First-principles data

AlGa2P3O12 (C2) (+1% uniaxial strain along [010]) was studied in PBE, where its total energy per atom referenced to zero strain equals 0.101 meV atom⁻¹ and its tension-positive uniaxial stress equals 0.532 GPa.
IrCoSi4 (P4/mmm) was studied in BLYP (remark: doubtful: it includes the strain energy of another functional's geometry), where its formation energy equals -0.22 eV per atom.
Within PBE, hexagonal magnesium diboride (+3% uniaxial strain along [1-100]) is found to have a lowest zone-center optical phonon frequency (negative if imaginary) of 315.9 cm^-1.
Pb4Mg4S7Se (Cm) (+1% biaxial strain in the (100) plane) was studied in WC, where its electron effective mass equals 0.55 m_e.
Within r2SCAN+rVV10, C3 Hf1 Nb1 Ta1 (P3m1) is found to have a D(E) averaged from about 0.2 eV below to about 0.2 eV above EF of 0.254 states/eV per atom.
Cr1 Cu1 K4 S4 (I222) was studied in PBEsol, where its unit-cell parameter a equals 5.995 Å, its lattice constant b equals 6.575 Å, its lattice parameter c equals 12.65 Å, its density ρ equals 2.666 g cm⁻³, its average nearest-neighbor distance equals 2.643 Å and its shortest S–neighbor distance in the first coordination shell equals 2.282 Å.
Within PBE, Nb1 O5 Ta1 (I4mm) is found to have an average volume per atom of 19.0 Å3/atom.
Fe1 Mn2 Ni1 (P4/mmm) (-2.25% biaxial strain in the (100) plane) was studied in PBEsol, where its average volume per atom equals 11.1 Å3/atom.
Within PBEsol, Li2CaSiO4 (lithium calcium orthosilicate) (I-42m) is found to have an average volume per atom of 10.2 Å3/atom. Experiment gives it a volume of 10.33 Å³/atom (diffraction).
Within HSE06, a sheet of SnGeBi4Te8 is found to have an electron affinity χ of 4.18 eV.
Co10 Fe2 Mn2 Ni1 Pd1 (I4/mmm) (+1% biaxial strain in the (001) plane) was studied in PBEsol, where its unit-cell parameter a equals 5.035 Å, its lattice parameter c equals 13.74 Å, its density ρ equals 9.302 g cm⁻³, its average nearest-neighbor distance equals 2.452 Å, its shortest Mn–neighbor distance in the first coordination shell equals 2.435 Å and its d_max from Mn to its first coordination shell equals 2.518 Å.
Ge1 Si2 (P3m1) was studied in RPBE, where its average volume per atom equals 22.3 Å3/atom.